Computed values

compound & symmetry & system & observed & method & remark & calculated band gap E_g [eV] \\
\hline
KMg4(PO4)3 & Pnnm & - & - & r²SCAN & - & 5.89 \\
HgTi8Sn15O32 & Cm & - & - & r2SCANh & - & 1.70 \\
InTeS & P21/c & - & - & QSGW & - & 0.86 \\
GaSi3C3N & Pm & - & - & DD-RSH-CAM with spin-orbit coupling & - & 3.87 \\
P4S4 & P21/c & - & - & HSE & - & 2.69 \\
Sr3MgSi2O8 & C2/c & - & Sr3MgSi2O8 (monoclinic P21/a, P21/c): band gap 5.96 eV (powder, diffuse reflectance spectroscopy) & HSE & - & 6.64 \\
ordered Mg0.75Cd0.25Se & P-43m & - & - & an optimally tuned hybrid with spin-orbit coupling & - & 3.75 \\
Cd15MnSi16N32 & P1 & - & - & HSE & - & 2.72 \\
Cu5GeO4 & P21/c & - & - & HSE & - & 1.59 \\
Ba7YAl16O32 & P1 & - & - & r2SCAN0 & - & 1.94 \\
Dy4Zr3SnO14 & R-3m & - & - & HSE & 4f levels left out & 4.66 \\
SrAg2SiSe4 & I-42m & - & - & HSE & - & 0.92 \\
Y2Al3Si4 & Cmce & - & - & r²SCAN & - & 0.00 \\
BaMgO2 & P3121 & - & - & r²SCAN & - & 3.79 \\
NaCN2H & Pbcm & - & - & PBE0 & - & 6.20 \\
CdSc2O4 & Pnma & - & - & r²SCAN & - & 3.36 \\
AgCdInS3 & Cm & - & - & HSE & - & 1.25 \\
Ag2InAlO4 & P-3m1 & - & - & r2SCANh & - & 1.93 \\
BeCdSn2P4 & I-4 & start: r²SCAN & - & GW (G0W0@r2SCAN) & - & 1.69 \\
SrGa8Ge3Br32 & C2/m & - & - & HSE & - & 3.60 \\
Ge3Te4 & R-3m & - & - & HSE & - & 0.00 \\
Fe3Ge2 & R-3m & - & - & r²SCAN & - & 0.00 \\
LuAcO3 & Pnma & - & - & r²SCAN & - & 4.69 \\
Y11TcF36 & P1 & - & - & r²SCAN & - & 2.03 \\